Calculated properties

Ru$_4$NiCu$_3$Al$_8$ (#38), (010) plane strained biaxially by +0.5% by PBEsol → N(E) within ~0.4 eV of E$_F$ 0.353 states/eV per atom, strain energy per atom 0.549 meV per atom, average in-plane stress (tensile positive) 1.436 GPa
FeCuGe (#63) by PBEsol → N(E) within ~0.4 eV of E$_F$ 0.598 states/eV per atom, maximum local spin moment 2.021 Bohr magnetons
Al$_2$BN$_2$As (#156), cell parameters taken from Al$_2$BN$_2$P by HSEsol → N(E) within ~0.4 eV of E$_F$ 0.110 states/eV per atom
LaCoGe (#129), AFM, alternating (100) planes by HISS → N(E) within ~0.4 eV of E$_F$ 0.361 states/eV per atom, spin polarisation in the vicinity of the Fermi level 20.11 %, maximum local spin moment 1.817 Bohr magnetons
Pd$_7$Ni$_2$Sn$_2$Sb (#164), cell parameters taken from Cu$_7$Ni$_2$Sn$_2$Sb by PBEsol → N(E) within ~0.4 eV of E$_F$ 0.448 states/eV per atom
CaIrCoSi2 (C2) by PBEsol → N(E) within ~0.4 eV of E$_F$ 0.428 states/eV per atom, total energy with respect to the I-4m2-ordered phase -0.265 meV per atom
Hf$_5$ZrSe$_8$ (#1), -1% uniaxial deformation along [001] by WC → N(E) within ~0.4 eV of E$_F$ 0.489 states/eV per atom
TiPt3S3Te4Se (Cm), +1.6% biaxial strain in the (100) plane by TM → N(E) within ~0.4 eV of E$_F$ 0.303 states/eV per atom
γ′-trinickel aluminide by PBEsol → N(E) within ~0.4 eV of E$_F$ 0.955 states/eV per atom, spin polarisation in the vicinity of the Fermi level -25.95 %, maximum local spin moment 0.258 Bohr magnetons; vs measured: ordered moment 0.075 μB (cubic Cu3Au type (L1_2), for Ni, magnetisation)
Cd$_7$S$_2$Se$_2$Te$_3$ (#12) by PBEsol → N(E) within ~0.4 eV of E$_F$ 0.240 states/eV per atom
SrCuO$_6$I (#149) by LDA → N(E) within ~0.4 eV of E$_F$ 0.558 states/eV per atom
CoRu$_5$Sn$_6$ (#12), (001) plane strained biaxially by +2.4% by PBEsol → N(E) within ~0.4 eV of E$_F$ 1.093 states/eV per atom, spin polarisation in the vicinity of the Fermi level -22.89 %, maximum local spin moment 1.208 Bohr magnetons, strain energy per atom 10.55 meV per atom, average in-plane stress (tensile positive) 3.679 GPa
CaScMn$_2$Ge$_2$ (#164), parallel spin configuration by WC → N(E) within ~0.4 eV of E$_F$ 0.852 states/eV per atom, spin polarisation in the vicinity of the Fermi level -48.28 %, maximum local spin moment 2.916 Bohr magnetons
Mg$_3$MoN$_3$ (#63), (001) plane strained biaxially by -0.8% by PBEsol → N(E) within ~0.4 eV of E$_F$ 0.125 states/eV per atom, strain energy per atom 1.514 meV per atom, average in-plane stress (tensile positive) -2.574 GPa
Nb$_3$Co$_2$Rh (#8), under an applied pressure of 12 GPa by PBEsol → N(E) within ~0.4 eV of E$_F$ 1.019 states/eV per atom
HfPt3Se5Te3 (P3m1) by vdW-DF-cx → N(E) within ~0.4 eV of E$_F$ 0.310 states/eV per atom
Ba2CoB2O6 (R-3m) by PBEsol → N(E) within ~0.4 eV of E$_F$ 0.337 states/eV per atom, spin polarisation in the vicinity of the Fermi level -99.84 %, maximum local spin moment 2.574 Bohr magnetons
PuPd$_2$Si$_2$ (#139) by r²SCAN+SOC → N(E) within ~0.4 eV of E$_F$ 0.977 states/eV per atom, maximum local spin moment 4.815 Bohr magnetons, max. abs. orbital moment on a single atom 1.689 Bohr magnetons
Zr$_4$Ag$_3$Pt$_5$Sn$_4$ (#215) by MS2 → N(E) within ~0.4 eV of E$_F$ 0.383 states/eV per atom
Mn2RuGa (P4/mmm), at 8 GPa by PBEsol → N(E) within ~0.4 eV of E$_F$ 0.732 states/eV per atom, maximum local spin moment 2.682 Bohr magnetons
YHfZr$_6$Cu$_4$ (#107) by HSE06 → N(E) within ~0.4 eV of E$_F$ 0.465 states/eV per atom
Ta3W13 (Amm2), +2% uniaxial strain along [010] by OFR2 → N(E) within ~0.4 eV of E$_F$ 0.400 states/eV per atom
Ba$_3$Cu$_6$SiGe$_2$ (#12), (001) plane strained biaxially by +2.25% by HSE12 → N(E) within ~0.4 eV of E$_F$ 0.253 states/eV per atom, average in-plane stress (tensile positive) 2.930 GPa
BaMg$_6$Ag$_2$Au$_2$ (#38) by TM → N(E) within ~0.4 eV of E$_F$ 0.517 states/eV per atom